With r2SCAN+rVV10, we obtain for AsBi2Se (R-3m) a shear modulus of 14 GPa and an elastic modulus of 38 GPa.
Calculations on Bi2O2Sr5 (P4/mmm) with AMSET without the carriers' screening of phonons (r2SCAN's bands fitted to HSE06's, with spin-orbit coupling) yield a Fröhlich scattering fraction for electrons in the impurity-free crystal at 900 K of 98 %, a ratio of the maximum n-type power factor along the best axis to the worst-axis power factor at the same carrier concentration (AMSET, 900 K) of 4.6, a maximum n-type power factor along the best axis at 900 K (AMSET) of 8.2 μW/(cm K²), an n-type electrical conductivity from AMSET at a carrier density of 10¹⁹ cm⁻³ and T = 900 K of 32 S/cm and a μe (n = 10¹⁹ cm⁻³, 900 K, AMSET) of 20 cm2/V·s.
With DFT-r2SCAN, we obtain for the (131) surface of Nb5Ir (Cmmm) a surface energy of 2.49 J m⁻².
Calculations on the (401) surface of Sm8Sb3O8 (C2/m) with DFT-r2SCAN yield a surface energy of 0.88 J m⁻².
Calculations on the (01-3) surface of La4Ce7O20 (P-1) with DFT-r2SCAN yield a surface energy of 0.77 J m⁻².
With anisotropic Eliashberg theory in r2SCAN, we obtain for GeSSc2 (R-3m) an anisotropic Eliashberg Tc (r2SCAN, with any spin-orbit correction) of 0.0 K.
With r2SCAN, for the best-conducting or the mean polarisation, we obtain for N5Sc4Ti (I4/mmm) a lowest plasmon resonance energy (max-conductivity or avg. polarization) of 1.30 eV.
With Boltzmann equation in r2SCAN+rVV10, we obtain for AgInTe4Zn2 (I-42m) an off-diagonal share of the phonon thermal conductivity at 300 K (r2SCAN including dispersion interactions) of 2.39 %, a ratio of largest to smallest principal lattice thermal conductivity at 300 K from the phonon Boltzmann equation at the r²SCAN level of 1.14, a worst-direction phonon thermal conductivity kph at 300 K (Boltzmann transport, r2SCAN) of 3.33 W m⁻¹ K⁻¹, a r2SCAN+vdW average phonon linewidth-to-frequency ratio at 300 K of 1.8 % and a r2SCAN BTE lattice thermal conductivity at 300 K, averaged over x, y and z of 3.64 W m⁻¹ K⁻¹.
With DFT-HSE06, we obtain for CdI2-type I2Yb a calculated energy band gap of 3.18 eV.
Calculations on the (331) surface plane of O7Pb2Y2 (Fd-3m) with DFT-r2SCAN (remark: may be polar) yield a surface energy of 1.14 J m⁻².
With DFT-r2SCAN, we obtain for O5TiY2 (Pnma) a formation energy per atom of -3.64 eV atom⁻¹.
Calculations on Be2Zr (P6/mmm) with DFT-r2SCAN yield a net spin moment of 0.00 μB per atom.
Calculations on GeO6SrTe (P312) with DFT-r2SCAN yield a ρ_calc of 5.24 g/cm³ and a cohesive energy (E_coh) of 4.75 eV atom⁻¹.
With DFT-r2SCAN, we obtain for CsLuS2 (P63/mmc) a lattice thermal conductivity along the most conductive direction at 300 K (BTE, r2SCAN) of 4.55 W m⁻¹ K⁻¹.
With DFT-r2SCAN, we obtain for BRh6Sn4 (P63/mmc) a formation energy per atom of -0.51 eV atom⁻¹.
Calculations on NiCoAs2S2 (P21) with DFT-r2SCAN yield a maximum on-site magnetic moment of 0.61 μB, a saturation magnetisation μ_0M_s of 0.13 T, a Fermi-level spin polarization magnitude of 100 % and an energy by which FM order is favored over the best competing order of 18 meV per magnetic atom.
Calculations on chalcopyrite As2BeGe (temperature: 300) with Boltzmann equation in PBEsol yield an average phonon thermal conductivity at 300 K from Boltzmann transport with the PBEsol functional of 42.31 W m⁻¹ K⁻¹, a lowest directional κL at 300 K from the PBEsol phonon Boltzmann transport equation of 40.78 W m⁻¹ K⁻¹, a lattice thermal conductivity anisotropy κ_max/κ_min at 300 K (PBEsol, BTE) of 1.06, a mean relative phonon linewidth at 300 K (BTE, PBEsol) of 0.29 % and a κC/(κP + κC) at T = 300 K (PBEsol phonon BTE) of 0.31 %.
Calculations on Mg2Pd3Sc3 (P63/mcm) with linear response in PBEsol yield an EPC constant λ of 0.55.
With DFT-r2SCAN, we obtain for Cu4Ge2Sn2Tb3 (Immm) (remark: 4f levels left out) a calculated energy band gap of 0.00 eV.
Calculations on CaAl2Si2-type As2BaCd2 (P-3m1) (bands: r2scan, direction: fastest, kelvin: 300, field: 100, length: 50) with Monte Carlo on r2SCAN's valleys (remark: with couplings borrowed from higher states) yield a transient electron drift velocity averaged over the initial 50 nm at 100 kV/cm of 3.53 10⁷ cm/s and a longitudinal electron mobility (∥ E, Monte Carlo) of 870 cm2/V·s.
With DFT-r2SCAN, we obtain for Pd13Te2 (P-1) a net spin moment of 0.00 μB per atom.
Calculations on InS (P63/mmc) with PBEsol, with HSE06's band energies yield a hole weighted mobility μw (mobility × DOS mass^(3/2)) of 63 cm2/V·s and an ab-plane hole mobility μh for tetragonal, trigonal or hexagonal symmetry of 26 cm2/V·s.
With DFT-r2SCAN, we obtain for the (20-21) surface plane of Ir3Ni2Tb (P6/mmm) (nonmagnetic calculation) a surface energy of 2.27 J m⁻².
With r2SCAN+U, we obtain for GeNi2O4 (Fd-3m) a Λ50 (r2SCAN+U phonon BTE, 300 K) of 180.2 nm and a four-phonon contribution to the total scattering rate of heat-carrying phonons at 300 K (BTE, r2SCAN+U) of 4.0 %.
Calculations on B2CrTi2 (P4/mbm) with DFT-r2SCAN yield an atomic volume of 10.8 Å³ per atom.
With DFT-r2SCAN, we obtain for Ag3InZn (P-1) a formation energy per atom of -0.02 eV atom⁻¹.
With DFT-r2SCAN, we obtain for As4Hg2SiSn (I-4) (remark: only rough, in a semimetal) a median-to-maximum ratio of the plasma frequencies along the three principal axes of 0.76.
Calculations on Cd2CuInS4 (I-42m) with DFT-HSE06 yield a calculated energy band gap of 1.51 eV.
Calculations on Mg4O5V (C2/m) with r2SCAN+U, with HSE06's ε∞ yield a static relative permittivity of 9.5.
Calculations on Co2GeTi (Fm-3m) with DFT-r2SCAN yield a formation energy per atom of -0.51 eV atom⁻¹. In experiments on Co2GeTi (Fm-3m), the formation enthalpy is -237 kJ/mol (give or take 0.039, at 298 K, by direct synthesis calorimetry).
Calculations on the (113) surface plane of PPd5Zn (P4/mmm) with DFT-r2SCAN yield a work function of 4.74 eV.
Calculations on Zn4Si2O7(OH)2·H2O (Imm2) with DFT-r2SCAN yield a net spin moment of 0.00 μB per atom.